Li₂CN₂ (I4/mmm)
functional: r²SCAN
hole mass (harmonic mean over directions): 1.138 m_e

V₃Cu (Cmmm)
functional: PET-OMat-S (machine-learned potential)
lowest optical phonon at the zone centre (negative if imaginary): 88.90 cm⁻¹

ordered Hg₀.₈Cd₀.₂Se₀.₄Te₀.₆ (Imm2), biaxial ε_∥ = +0.5%, (010) plane
functional: GGA-PBEsol
energy relative to the unstrained cell: 0.339 meV/atom
mean in-plane stress, positive in tension: 0.339 GPa

ordered Hf₀.₅Zr₀.₅C (P4/mmm)
functional: PET-OMAD-S (machine-learned potential)
remark: without LO-TO splitting
highest zone-center phonon frequency: 548 cm⁻¹

RhTeS₂ (C2/m), biaxial ε_∥ = +2.4%, (001) plane
functional: r²SCAN
lowest optical phonon at the zone centre (negative if imaginary): 53.56 cm⁻¹

ScRhPdCd (F-43m), on the lattice of ScRhNiCd
functional: HISS
calculated band gap: 0.00 eV

SnGeSeTe (R3m)
functional: BEEF-vdW
remark: without LO-TO splitting
highest zone-center phonon frequency: 171 cm⁻¹

In3AlPAs3 (Pmm2)
functional: PET-MAD-S 1.6 (machine-learned potential)
lowest optical phonon at the zone centre (negative if imaginary): 52.06 cm⁻¹

Sc₃Tl₂InTe₆ (C2/m)
functional: HSE
bulk modulus: 35 GPa

GaAl₅N₅Sb (P3m1)
functional: r²SCAN
density: 4.157 g/cm³
mean distance to the nearest neighbour: 1.959 Å
lattice constant a: 3.105 Å
lattice constant c: 18.96 Å
mean distance from the N site to its 4 nearest neighbours: 1.901 Å

AgIn5S4Se4 (P-42m)
functional: r²SCAN
formation energy: -0.67 eV per atom

MoPt2-type VPt₂
functional: r²SCAN
volume: 14.4 Å³ per atom
observed: volume = 14.39 Å³/atom (diffraction)